{"formula": "tetragonal Hf3Ge2", "sg": "P4/mbm", "xc": "PET-OMat (a learned potential that was trained on PBE), at its own relaxed structure and not DFT's", "volume [Å³ per atom]": 19}
{"formula": "AlVTe2O8", "sg": "P21/c", "xc": "HSEsol", "volume [Å³ per atom]": 13, "measured": "volume 13.05 Å³/atom (298 K, diffraction)"}
{"formula": "C14 Laves phase Fe2Nb", "sg": "P63/mmc", "xc": "rev-vdW-DF2", "volume [Å³ per atom]": 13}
{"formula": "cubic KB6 (potassium hexaboride)", "sg": "Pm-3m", "xc": "RPBE", "volume [Å³ per atom]": 11}
{"formula": "stibnite diantimony trisulfide", "sg": "Pnma", "xc": "BLYP", "remark": "it relaxed far from the starting structure", "volume [Å³ per atom]": 33, "measured": "volume 24.16 Å³/atom (diffraction)"}
{"formula": "GaP (gallium monophosphide)", "xc": "revTPSS", "volume [Å³ per atom]": 20, "measured": "volume 20.24 Å³/atom (diffraction)"}
{"formula": "rocksalt potassium hydride", "xc": "r2SCAN+D3", "volume [Å³ per atom]": 22, "measured": "volume 23.15 Å³/atom (diffraction)"}
{"formula": "spinel cadmium selenochromite", "sg": "Fd-3m", "xc": "revTPSS", "volume [Å³ per atom]": 22, "measured": "volume 22.12 Å³/atom (diffraction)"}